Q: What does r2SCAN+rVV10 give for GeWO5 (P-1)?
A: The volume is 10.5 Å³ per atom.

Task: estimate the HSE06 result for chalcopyrite CuBSe₂.
Answer: calculated least direct gap 2.39 eV

Q: What does r2SCAN+rVV10 give for PdIn₂Se₄ (I4/mmm)?
A: The net magnetic moment is 0.00 μB per atom.

Task: estimate the r2SCAN+U result for V₄O₅F₇ (P1).
Answer: shear modulus 49 GPa and Young's modulus 100 GPa

Q: What does r²SCAN give for TlInO3 (R-3)?
A: The shear modulus is 48 GPa and the Young's modulus is 131 GPa.

Q: What does r²SCAN give for LiMn2Pd3 (P2/m)?
A: The density is 8.39 g/cm³, the energy above competing phases is 0 meV/atom, the cohesive energy is 3.89 eV/atom and the states at Fermi level is 0.24 per eV per atom.

Task: estimate the r²SCAN result for Li₃CuBeS₃ (Cm).
Answer: net magnetic moment 0.00 μB per atom

Task: estimate the r²SCAN result for the (21̄1̄3) facet of MnCr₂VTe₆ (R3̄).
Answer: surface energy 0.42 J/m²

Task: estimate the r²SCAN result for FeN (P63mc).
Answer: bulk modulus 167 GPa
Measurements on FeN (P63/mmc) find a bulk modulus of 198 GPa (synchrotron powder XRD in a diamond anvil cell).

Q: What does HSE06 give for TiTcO₄ (I4₁md)?
A: The calculated band gap is 1.73 eV.

Task: estimate the r2SCAN+DMFT at 600 K, paramagnetic result for LuVO3 (Pnma).
Answer: largest instantaneous local moment along one axis by DMFT 2.12 μB, paramagnet's largest lasting local moment along one axis by DMFT 1.92 μB and gap of the paramagnet by DMFT 1.3 eV

Task: estimate the HSE06 result for Mg₃PN (R3̄c).
Answer: calculated least direct gap 2.39 eV

Q: What does r²SCAN give for KBa2RuNb2O9 (P-3m1)?
A: The bulk modulus is 181 GPa.

Task: estimate the r2SCAN+rVV10 result for MgBe₄Se₅ (Cc).
Answer: density 4.05 g/cm³ and cohesive energy 4.09 eV/atom

Task: estimate the r²SCAN result for the (130) facet of Fe₉Ga₇ (Cmmm).
Answer: surface energy 1.76 J/m²

Task: estimate the r²SCAN result for TiW₃Si₂ (Pmn2₁).
Answer: density 12.19 g/cm³, energy above competing phases 93 meV/atom, cohesive energy 6.60 eV/atom and states at Fermi level 0.50 per eV per atom

Q: What does r²SCAN give for NiPd11Tl4H3 (I-4m2) (no spin)?
A: The formation energy is -0.22 eV per atom.

Task: estimate the r²SCAN result for MnFe₄Al₃ (I4/mmm) (remark: the magnetic order is undecided).
Answer: largest atomic moment 2.94 μB, magnetisation 1.35 T and size of the spin polarisation at Fermi level 13 %

Task: estimate the r²SCAN result for CuZn3O3 (Pmm2).
Answer: net magnetic moment 0.00 μB per atom

Q: What does r²SCAN give for B2 HfCo?
A: The shear modulus is 85 GPa and the Young's modulus is 216 GPa.

Q: What does r2SCAN+U give for vanadium(III) oxyfluoride (P2₁2₁2₁)?
A: The density is 4.74 g/cm³ and the energy above competing phases is 115 meV/atom.
In experiments on VOF (rutile, P42/mnm), the density is 4.41 g/cm³ (X-ray density, X-ray cell).

Task: estimate the r2SCAN+rVV10 result for Au₃F₈ (P2₁/c).
Answer: formation energy -1.14 eV per atom

Q: What does r²SCAN give for Li₅BiO (P2₁)?
A: The density is 3.98 g/cm³, the energy above competing phases is 16 meV/atom and the cohesive energy is 3.05 eV/atom.

Task: estimate the r2SCAN+rVV10 result for Zn3O2(CO3) (Pmn21).
Answer: volume 11.7 Å³ per atom

Task: estimate the r²SCAN result for CuGa3O6 (R3) (remark: the magnetic order is undecided).
Answer: largest atomic moment 1.03 μB, magnetisation 0.24 T and lead of parallel spins over the best other order 1 meV per magnetic atom

Q: What does PBEsol+DMFT at 600 K with a fixed double counting, paramagnetic give for Ti₃Cr₃Ge₂Si (P6̄2m) (double counting: fixed, bands: pbesol, kelvin: 600)?
A: The paramagnet's gap by DMFT is 0.0 eV, the mass enhancement by DMFT is 2.27, the electronic heat capacity coefficient γ by DMFT, per formula unit is 102.4 mJ/(mol K²), the lasting local moment by DMFT is 1.36 μB and the instantaneous local moment by DMFT is 2.41 μB.

Q: What does r²SCAN give for β-silver orthovanadate?
A: The calculated band gap is 0.86 eV.

Q: What does r²SCAN give for Fe₃Al₈ (Cmcm)?
A: The calculated band gap is 0.00 eV.

Q: What does r²SCAN give for MnCo₂Al₈ (Cmmm)?
A: The net magnetic moment is 0.27 μB per atom.

Task: estimate the r²SCAN result for YRhTiO₅ (Cmc2₁).
Answer: volume 11.2 Å³ per atom

Task: estimate the r²SCAN result for Au2RuO3 (P-31m).
Answer: largest atomic moment 0.93 μB, magnetisation 0.00 T, size of the spin polarisation at Fermi level 0.00 % and lead of parallel spins over the best other order -128.4 meV per magnetic atom

Task: estimate the r²SCAN result for Mn₃RhSi (P2₁3).
Answer: largest atomic moment 3.83 μB, magnetisation 0.57 T, size of the spin polarisation at Fermi level 35 % and lead of parallel spins over the best other order -78 meV per magnetic atom